Y2GaAl4Si [Amm2], (001) biaxial strain, ε = +1.5% by PET-OMat-S (machine-learned potential) -> cell volume per atom 20 Å³ per atom
stannite Cu2ZnGeSe4 [I-42m], +2% uniaxial strain along [110] by GAM -> cell volume per atom 24 Å³ per atom [observed: unstrained Cu2ZnGeSe4 (I-42m): volume 21.73 Å³/atom (diffraction)]
HfMnIrGe [F-43m] by DFT-r2SCAN -> compression modulus 221 GPa
GeSn3 [Pmmn] by rev-vdW-DF2 -> electronic density of states near the Fermi level (within about 0.2 eV) 0.074 states/eV per atom